Calculated properties

When MnLi₂F₅ (No. 15) is calculated with r2SCAN+U, the ρ_calc is 3.25 g/cm3 and the decomposition energy (negative if stable) is -1 meV per atom.
When PtPd₅Ba₅ (No. 38) is calculated with DFT-r2SCAN, the magnetic moment per atom is 0.0 Bohr magnetons per atom.
We ran DFT-HSE06 on HfTl₂F₆ (No. 189) and found that its calculated minimum vertical gap between the valence and conduction bands is 3.90 eV, its ρ_calc is 8.25 g/cm3 and its decomposition energy (negative if stable) is 92 meV per atom.
When Li₂BO₂F (No. 26) (wavelength: 1064) is calculated with at 1064 nm, r2SCAN carried to HSE06's gap by Miller's rule, the largest effective NLO coefficient among phase-matching directions at 1064 nm is 0.55 pm/V, the squared phase-matched non-linear coefficient over refractive index cubed at 1064 nm is 0.09 pm²/V², the powder SHG coefficient at 1064 nm is 0.40 pm/V and the maximum second-order NLO coefficient d with the second harmonic co-polarized with the 1064 nm pump is 0.62 pm/V.
When Zn₃RuLi₂ (No. 164) is calculated with DFT-r2SCAN, the formation energy is -0.2 eV per atom.
We ran DFT-HSE06 on potassium aurate (No. 63) and found that its calculated VBM–CBM gap is 3.2 eV.
When Nb₂Ti₃C (No. 139) is calculated with DFT-r2SCAN, the atomic volume is 15 A^3/atom.
When Sc₇NI₁₂ (No. 148) is calculated with r2SCAN+rVV10, the formation energy is -1.4 eV per atom.
When Cs4KAgAs2 (P63/mmc) is calculated with r2SCAN+rVV10, the ρ_calc is 4.16 g/cm3, the decomposition energy (negative if stable) is 55 meV per atom and the cohesive energy of the solid is 2.10 eV per atom.
When cesium hexafluorozirconate (No. 225) is calculated with r2SCAN+rVV10, the ρ_calc is 4.18 g/cm3, the decomposition energy (negative if stable) is 46 meV per atom and the cohesive energy of the solid is 5.12 eV per atom.
We ran DFT-PBE on sodium triborate (No. 9) (spin polarisation off) and found that its ρ_calc is 2.24 g/cm3 and its cohesive energy of the solid is 6.29 eV per atom. As measured, (Na2O)0.25(B2O3)0.75 (alloy, amorphous) has a density of 2.266 g/cm³ (annealed glass, batch composition, Archimedes in kerosene).
When AlRuZrSc (No. 216) is calculated with DFT-PBE, the magnetic moment per atom is 0.0 Bohr magnetons per atom.
We ran r2SCAN+rVV10 on WNa₃KO₅ (No. 12) and found that its calculated minimum vertical gap between the valence and conduction bands is 4.27 eV.
When GaEuLiS₃ (No. 12) is calculated with DFT-r2SCAN, the calculated minimum vertical gap between the valence and conduction bands is 0.53 eV.
When AgCr2Te4 (Fd-3m) is calculated with DFT-PBE, the atomic volume is 27 A^3/atom. In experiments on it, the volume is 26.25 Å³/atom (diffraction).
We ran DFT-HSE06 on Li₁₄Si₃O₁₃ (No. 5) and found that its calculated minimum vertical gap between the valence and conduction bands is 6.65 eV.
When Mg₄TeSe₂S (No. 121) is calculated with DD-RSH-CAM with spin-orbit coupling, the calculated VBM–CBM gap is 4.1 eV.
We ran r2SCAN+U on RuFeBa₃O₇ (No. 107) and found that its atomic volume is 15 A^3/atom.
We ran DFT-r2SCAN on Zn3Bi2 (Ia-3) (no spin) and found that its atomic volume is 27 A^3/atom.
When mercury(II) bromide iodide (No. 62) is calculated with r2SCAN+D4, the atomic volume is 37 A^3/atom.
When CrFeF₆ (No. 148) is calculated with DFT-r2SCAN, the shear modulus is 43 GPa and the E-modulus is 90 GPa.
When MnY₂O₄ (No. 55) is calculated with DFT-r2SCAN, the atomic volume is 13 A^3/atom.
We ran r2SCAN+U on FeGeO3(OH) (P21) and found that its magnetic moment per atom is 0.0 Bohr magnetons per atom.
When MgMnCl4 (Fdd2) (transition: Néel) is calculated with r2SCAN+U fit to orders, mean field, the mean-field T_N from exchange constants fitted to magnetic orderings is 52 K.